DFT results

crystal  space group  system  theory  remark  result  expt.
trigonal NbSiC₂  P3m1  neutral Nb monovacancy (site 1 of 3), 48-atom cell  r2SCAN  -  density of states within about 0.4 eV of the Fermi level 0.322 states/eV per atom  -
monoclinic Ta₂S₅  C2/m  2D sheet, 1 layer  LDA  -  ionization potential 6.08 eV  -
Zn3SSe2  P63mc  (10-10) surface, 3.4 Å film  HSEsol  -  electron affinity 3.11 eV  -
Zn4Te2SSe  Amm2  -  Stillinger-Weber (force field)  -  transverse speed of sound in a polycrystal 2.507 km/s; elastic Debye temperature 286.3 K  -
monoclinic ordered Ge₀.₁₈₇₅Si₀.₈₁₂₅  Cm  substitutional P impurity at the Si site (site 7 of 13), 3.85% P  LDA  -  calculated gap between filled and empty levels 0.000 eV  -
monoclinic ordered Sn₀.₂₅Si₀.₂₅Ge₀.₅  Cm  -  PET-OMAD-S (machine-learned potential)  -  formation energy 0.05 eV per atom  -
tetragonal AlRe₂  I4/mmm  substitutional Mn impurity at the Re site, 1 in 18  LAK  -  density of states within about 0.4 eV of the Fermi level 0.442 states/eV per atom  -
WC-type ZrTe  -  neutral Te-on-Zr antisite defect, 36-atom cell  PBEsol  -  mean outward shift of the defect site's first shell of neighbours 0.128 Å; largest shift of a host atom 0.407 Å  -
L11 PtCu  R-3m  Ag substituting for Cu, 6.25% Ag  PBEsol  -  density of states within about 0.4 eV of the Fermi level 0.516 states/eV per atom  -
orthorhombic Mo₂W  Fmmm  (001) surface plane, 6.7 Å film  PBE  -  work function 4.61 eV  -
Fe5Co4Pd  P4/mmm  -  SevenNet-0 (machine-learned potential)  doubtful: it relaxed to a cell whose proportions differ from the given one's by over 8%  formation energy -0.05 eV per atom  -
PtSnSe₄  -  2D sheet  r2SCAN  -  ionization potential 5.74 eV  -
monoclinic ordered WSe₁.₅S₀.₅  Cm  2D sheet, 1 layer  HSE06@PBE  doubtful  electron affinity 3.40 eV  -
PbCdBr4  P2/m  neutral Cd-on-Pb antisite, 24-atom cell  rev-vdW-DF2  -  mean outward shift of the defect site's first shell of neighbours -0.206 Å; largest shift of a host atom 0.218 Å  -
WN  P63mc  O substituting for N, 1 in 18  PBE  -  lattice constant a 2.906 Å; lattice constant c 6.482 Å; mean distance from the doped site to its 4 nearest neighbours 2.124 Å; change in volume per atom -0.085 %  -
monoclinic Hf₃S₃Te₂Se  C2/m  -  PBE+D3(BJ)  -  mean distance from Se to its 3 nearest neighbours 2.647 Å; mean distance from Te to its 3 nearest neighbours 2.850 Å  -
tetragonal ordered Hf₀.₅Ti₀.₅O₂  I4₁md  (110) surface plane, 9.4 Å film  HSE06  -  calculated band gap 4.64 eV  Hf0.5Ti0.5O2 (orthorhombic, Pbcn): optical gap 3.42 eV (film, as deposited, indirect allowed transition, XPS Hf:Ti 0.48:0.52, optical absorption)
CaCdCl4  C2/m  -  PET-OMat-S+D3(BJ) (machine-learned potential)  without LO-TO splitting  highest zone-center phonon frequency 253 cm⁻¹  -
MnFe2Co2  C2/m  -  PET-OMat-S (machine-learned potential)  -  volume 11.5 Å³ per atom  -
Al4HfZrC5  R3m  neutral Al vacancy (site 4 of 4), 33-atom cell  PBE  doubtful  density of states within about 0.4 eV of the Fermi level 0.289 states/eV per atom  -
Sn2S3Se  Cm  sheet, 2 layers  r2SCAN+D3(BJ)  doubtful  ionization potential 6.76 eV  -
HfTiS2Se2  P2/m  sheet, 1 layer  rVV10  -  cleavage energy 0.40 J/m²  -
HfSn2S5Se  Cm  -  PET-OMAD-S+D3(BJ) (machine-learned potential)  -  volume 21.4 Å³ per atom  -
orthorhombic Al₂Zn  Immm  (001) surface plane, 16.9 Å film  LDA  -  density of states within about 0.2 eV of the Fermi level 0.366 states/eV per atom  -
Mn9Ag2IrN3  P-3m1  -  LDA  doubtful: it includes the strain energy of another functional's geometry  formation energy -0.11 eV per atom  -
rhombohedral LaRbF₄  R3̄m  -  LDA  doubtful  mean electron effective mass 0.53 electron masses  -
BaIn2SiGe  I4mm  -  PBEsol  -  lattice constant a 4.594 Å; lattice constant c 12.00 Å; density 6.131 g/cm³; mean distance to the nearest neighbour 2.867 Å; shortest distance between two atoms 2.605 Å  -
trigonal Si₆GeC₅  P31m  neutral C-on-Si antisite defect (site 1 of 3), 36-atom cell, from the pure elements  PBE  -  formation energy 3.73 eV  -
L12 MnPt₃  Pm3̄m  -  PBE  -  net magnetic moment 1.07 μB per atom  net moment 1.01 μB/atom (give or take 0.08, on a bulk sample)
HfTa2C3  C2/m  -  r2SCAN  -  density of states within about 0.4 eV of the Fermi level 0.257 states/eV per atom  -
Hg5SSe4  R3m  (11-20) surface, 6.5 Å film  LDA  -  electron affinity 4.84 eV  -
rhombohedral IrRu  R3̄m  -  PBEsol  -  density of states within about 0.2 eV of the Fermi level 0.924 states/eV per atom; mean Fermi velocity 6.831 10⁵ m/s  -